Calculated properties

Calculations on NiSe (space group Fm3̄m) (under 3 GPa) with GGA-PBEsol yield a stiffness matrix element C44 of 16.76 GPa, a Hill-averaged Poisson ratio of 0.377, a longitudinal wave speed c_L in a polycrystal of 5.016 km/s, a transverse elastic wave velocity in the polycrystal of 2.230 km/s and a θ_D^el of 307.8 K.
With HSE06@PBE, we obtain for orthorhombic GeS (space group Pnma) (+2% uniaxial strain along [010], other dimensions held) a calculated VBM–CBM gap of 1.84 eV. Experimentally, unstrained GeS (Pnma) has a band gap of 1.6 eV.
Calculations on face-centered cubic Pt ((001) in-plane biaxial strain of +0.8%) with GFN1-xTB (tight binding) yield a mean atomic volume of 17.3 Å³/atom. When unstrained Pt (Fm-3m) is measured, the volume is 15.08 Å³/atom (diffraction).
Calculations on ScGa₃O₆ (space group Cm) with rSCAN yield a calculated direct gap E_g,dir of 3.396 eV.
With GGA-PBEsol, we obtain for ordered In₀.₇₅Al₀.₂₅P₀.₇₅As₀.₂₅ (space group Amm2) a mean atomic volume of 24.7 Å³/atom.
Calculations on NiAs-type PtSb (space group P6₃/mmc) with MACE-MPA-0 (machine-learned potential) yield a Voigt–Reuss–Hill shear modulus of 30.92 GPa, a Young's modulus (Voigt–Reuss–Hill average) of 85.44 GPa, a stiffness matrix element C11 of 159.8 GPa, a stiffness matrix element C12 of 104.9 GPa, a stiffness matrix element C13 of 83.46 GPa and a stiffness matrix element C33 of 224.3 GPa.
Calculations on SrPbTi₂O₆ (space group Amm2) with BLYP yield a harmonic mean of the directional hole effective masses of 0.647 m_0.
Calculations on PtGeAs (space group F4̄3m) with MACE-MPA-0 (machine-learned potential) yield a Voigt–Reuss–Hill shear modulus of 28.65 GPa, a Young's modulus (Voigt–Reuss–Hill average) of 79.62 GPa, a stiffness matrix element C11 of 165.7 GPa, a stiffness matrix element C12 of 97.57 GPa, a stiffness matrix element C44 of 25.51 GPa and a Hill-averaged Poisson ratio of 0.390.
With GGA-PBEsol, we obtain for ordered Mg₀.₅Zn₀.₅O (space group P4/mmm) (-1.5% uniaxial strain parallel to [100]) a total (electronic + ionic) dielectric constant of 15.7.
With MACE-MPA-0 (machine-learned potential), we obtain for MgZnSi2O6 (space group R3) (+1.5% biaxial strain in the (10-10) plane) a mean atomic volume of 9.4 Å³/atom.
Calculations on ordered MgS₀.₄Se₀.₄Te₀.₂ (space group I4̄m2) with PET-OMat-S (machine-learned potential) yield a stiffness matrix element C44 of 21.46 GPa, a Hill-averaged Poisson ratio of 0.347, a longitudinal wave speed c_L in a polycrystal of 4.736 km/s, a transverse elastic wave velocity in the polycrystal of 2.295 km/s and a θ_D^el of 257.0 K.
Calculations on chalcopyrite CuGaSe₂ (-0.5% uniaxial strain parallel to [001]) with HSE yield a calculated VBM–CBM gap of 1.36 eV. When unstrained CuGaSe2 (chalcopyrite, I-42d) is measured, the band gap is 1.68 eV (300 K).
With GGA-PBE, we obtain for NiCu (space group I41/amd) (remark: doubtful) a density of electronic states g(E) within roughly 0.2 eV on either side of the Fermi level of 1.137 states/eV per atom.
Calculations on Mn₆Ga₂CN (space group P4/mmm) with rSCAN (remark: doubtful: it includes the strain energy of another functional's geometry) yield a formation energy per atom of -0.21 eV/atom.
With PBEsol+D3(BJ), we obtain for BPO₄ (space group P2₁) (under 15 GPa) a mean atomic volume of 8.8 Å³/atom. Experiment gives BPO4 (P3121) at ambient pressure a volume of 9.48 Å³/atom (diffraction).
With SevenNet-0 (machine-learned potential), we obtain for Pb2TiCrO6 (space group P4/mmm) (remark: without LO-TO splitting) an ω_max(Γ) of 449 cm-1.
With GGA-PBEsol, we obtain for Mn₃Fe₉Co₄ (space group Pmmm) (+1.5% uniaxial strain parallel to [001]) a density of electronic states g(E) within roughly 0.4 eV on either side of the Fermi level of 0.979 states/eV per atom, a spin polarization near the Fermi level of 19.36 % and a largest on-site spin moment of 2.492 μ_B.
Calculations on o-HfO₂ (space group Pca2₁) ((001) in-plane biaxial strain of -2%) with GGA-PBEsol yield a direction-averaged in-plane stress σ_ip (positive for tension) of -10.61 GPa.
With PBE+D3(BJ), we obtain for ordered W₀.₅Mo₀.₅S₀.₇₅Se₁.₂₅ (space group P3m1) (under 2 GPa) a volumetric strain of -3.334 %.
Calculations on CdZn2As2 (space group P-42m) with GGA-PBEsol yield a calculated density of 6.023 g/cc, a mean NN distance of 2.568 Å, a unit cell dimension a of 5.959 Å, a lattice parameter c of 6.103 Å and an As-site bond length averaged over the 6 nearest neighbours of 2.608 Å.
With LAK, we obtain for TaWN2 (space group P-3m1) a density of electronic states g(E) within roughly 0.2 eV on either side of the Fermi level of 0.411 states/eV per atom and an avg. Fermi velocity v_F of 5.905 10⁵ m/s.
With GGA-PBEsol, we obtain for Sm₂AuAgSb₄ (space group P4̄m2) (remark: not the ground state) a formation energy per atom of -0.69 eV/atom.
With PET-OMat-S (machine-learned potential), we obtain for Hg₂AsCl (space group R3m) a mean atomic volume of 32.2 Å³/atom.
With PET-OMat-S (machine-learned potential), we obtain for Cr₃Te (space group Fm3̄m) a formation energy per atom of 0.40 eV/atom.